Q: What does PBE give for orthorhombic Zr₃TiS₈ (space group Amm2) (remark: doubtful)?
A: The hole eff. mass (directional harmonic avg.) is 0.441 mₑ.

Task: estimate the rigid-ion Morse (force field) result for trigonal MgZnO₂ (space group P-3m1) (+2.4% uniaxial strain along [11-20], other dimensions held).
Answer: lowest zone-center optical phonon frequency (negative if imaginary) 83.64 cm⁻¹

Task: estimate the PBEsol result for hexagonal SrAlSn (space group P-6m2).
Answer: elastic constant C13 16.35 GPa, elastic constant C33 56.61 GPa, elastic constant C44 30.03 GPa, polycrystalline Poisson's ratio ν (Hill average) 0.217, vL (polycrystal) 4.262 km/s and aggregate shear-wave velocity VS 2.562 km/s

Q: What does PBE give for monoclinic Ga₂Al₂N₂AsP (space group P2) (+1% biaxial strain in the (001) plane) (remark: doubtful)?
A: The near-Fermi-level density of states (DOS, window half-width ≈ 0.2 eV) is 0.106 states/eV per atom.

Task: estimate the MS2 result for 2H-silicon carbide (space group P6₃mc) (remark: without LO-TO splitting).
Answer: maximum zone-center phonon frequency (no LO-TO splitting) 845 cm⁻¹
When SiC (3-layer polytype, F-43m) is measured, the highest zone-centre phonon is 795 cm⁻¹ (Raman).

Q: What does BLYP give for Zr2VRu3Si3 (space group Amm2) (+1% biaxial strain in the (001) plane)?
A: The magnetic moment is 0.13 μB per atom.

Task: estimate the LDA result for zinc-blende InSb (space group F-43m) (+1.6% uniaxial strain along [111], other dimensions held).
Answer: total energy per atom referenced to zero strain 2.257 meV per atom and uniaxial stress (tension positive) 1.319 GPa

Task: estimate the r²SCAN+D3(BJ) result for trigonal TiSn₂SSe₅ (space group P3m1) (+3% uniaxial strain along [11-20], other dimensions held).
Answer: total energy per atom referenced to zero strain 7.398 meV per atom and uniaxial stress (tension positive) 3.253 GPa

Q: What does HSE06 give for SnCdO2 (space group Pm) (at 1.5 GPa)?
A: The calculated direct gap Eg,dir is 1.320 eV.

Task: estimate the r²SCAN+rVV10 result for monoclinic LaYNb₂O₈ (space group C2).
Answer: cell volume per atom 13.0 Å³/atom

Q: What does PBEsol give for tetragonal TiNbCN (space group P4/mmm)?
A: The near-Fermi-level density of states (DOS, window half-width ≈ 0.2 eV) is 0.374 states/eV per atom, the avg. Fermi velocity vF is 7.269 10⁵ m/s, the Voigt–Reuss–Hill shear modulus is 200.1 GPa, the modulus of elasticity (Hill average) is 493.4 GPa, the elastic constant C11 is 556.0 GPa and the elastic constant C12 is 220.2 GPa.
Experimentally, TiNbCN (alloy, Fm-3m) has a Young's modulus of 460 GPa (sound velocity).

Task: estimate the PET-OMAD-S (machine-learned potential) result for orthorhombic Mg₂PbSnS₄ (space group Cmmm).
Answer: Voigt–Reuss–Hill shear modulus 28.28 GPa, modulus of elasticity (Hill average) 73.87 GPa, polycrystalline Poisson's ratio ν (Hill average) 0.306, vL (polycrystal) 4.569 km/s, aggregate shear-wave velocity VS 2.416 km/s and Debye temperature (elastic) 289.0 K

Task: estimate the r²SCAN result for orthorhombic WAl (space group Cmmm) (on the lattice of NbAl).
Answer: near-Fermi-level density of states (DOS, window half-width ≈ 0.2 eV) 0.681 states/eV per atom and avg. Fermi velocity vF 6.203 10⁵ m/s

Q: What does HSE06@PBE give for orthorhombic SnSi₃O₈ (space group Immm) (-1% biaxial strain in the (001) plane)?
A: The calculated direct gap Eg,dir is 5.505 eV.

Task: estimate the r²SCAN+rVV10 result for trigonal In₈WSSe₆ (space group P3m1).
Answer: near-Fermi-level density of states (DOS, window half-width ≈ 0.4 eV) 0.232 states/eV per atom

Task: estimate the PBE result for tetragonal KLiPbN₂ (space group P-4m2).
Answer: lowest zone-center optical phonon frequency (negative if imaginary) 69.40 cm⁻¹

Task: estimate the vdW-DF-cx result for rhombohedral Pb₄Sb₂S₅Te₂ (space group R-3m) (-2.4% uniaxial strain along [1-100], other dimensions held) (remark: doubtful: the gap is so narrow that the bands may be inverted).
Answer: hole eff. mass (directional harmonic avg.) 0.083 mₑ

Task: estimate the PBE0@PBE result for monoclinic GaAlO₃ (space group Cm) (+3% uniaxial strain along [100]).
Answer: calculated direct gap Eg,dir 5.467 eV
In experiments on GaAlO3 (alloy, R-3c), the band gap is 6.45 eV (film, XPS energy-loss onset).

Task: estimate the HSEsol result for a sheet of HfZrSeS3O2 (-1% biaxial strain in its plane) (remark: doubtful).
Answer: EA 3.68 eV

Task: estimate the PBE result for orthorhombic YScAl₂N₄ (space group Cmmm).
Answer: cell volume per atom 11.2 Å³/atom

Task: estimate the PBEsol result for ZrGeO4 (space group P4/mmm).
Answer: lowest zone-center optical phonon frequency (negative if imaginary) -595.4 cm⁻¹

Task: estimate the GLLB-SC result for baddeleyite (zirconia) (+1.6% biaxial strain in the (010) plane) (remark: doubtful).
Answer: hole eff. mass (directional harmonic avg.) 3.732 mₑ

Task: estimate the MACE-MPA-0 (machine-learned potential) result for orthorhombic VMnB₄ (space group Pmmm).
Answer: Voigt–Reuss–Hill shear modulus 196.1 GPa and modulus of elasticity (Hill average) 466.8 GPa

Q: What does PBE give for a sheet of MgAl2Se4?
A: The EA is 3.32 eV.

Q: What does MACE-MPA-0 (machine-learned potential) give for WMo (space group Cmmm)?
A: The energy per atom referenced to the P4/mmm structure is 4.33 meV per atom.

Task: estimate the LDA result for rhombohedral chromium(III) sulfide (Cr₂S₃) (space group R-3) (+0.8% uniaxial strain along [0001]).
Answer: lattice parameter a 5.661 Å, c-axis lattice parameter 16.09 Å, ρ 4.468 g cm⁻³, average nearest-neighbor distance ⟨dNN⟩ 2.306 Å, distance from chromium to the closest atom in its first coordination shell 2.303 Å and longest Cr bond length in the first coordination shell 2.340 Å
Experiment gives unstrained Cr2S3 (rhombohedral, R-3) a = 5.939, c = 16.65 Å and a density of 3.77 g/cm³.

Task: estimate the HSE06@PBE result for Ga3AlAs4 (space group Cm).
Answer: calculated energy band gap 1.52 eV
As measured, Ga0.75Al0.25As (alloy, F-43m) has a band gap of 1.81 eV (film, 300 K, direct, reflectivity).

Q: What does PET-MAD-S 1.6 (machine-learned potential) give for cubic CsGaO₂ (space group Fd-3m) (at 10 GPa)?
A: The cell volume per atom is 17.0 Å³/atom.

Q: What does PBE give for TiWAl4 (space group Amm2)?
A: The cell volume per atom is 15.5 Å³/atom.

Task: estimate the PBE result for In3Al3P4As2 (space group Cm).
Answer: ρ 3.960 g cm⁻³, average nearest-neighbor distance ⟨dNN⟩ 2.442 Å, lattice parameter a 13.60 Å, cell length b 4.105 Å, c-axis lattice parameter 11.61 Å and conventional unit cell angle β 115.2 °

Task: estimate the LDA result for cubic sodium oxide (Na₂O) (space group Pn-3m) (on the lattice of Ag2O).
Answer: calculated direct gap Eg,dir 0.750 eV

Task: estimate the MACE-MPA-0+D3(BJ) (machine-learned potential) result for a sheet of Sn₅S₉Se (+2% biaxial strain in its plane).
Answer: total energy per atom referenced to zero strain 9.263 meV per atom and average in-plane stress σ2D (+ tensile, − compressive) 1.780 N/m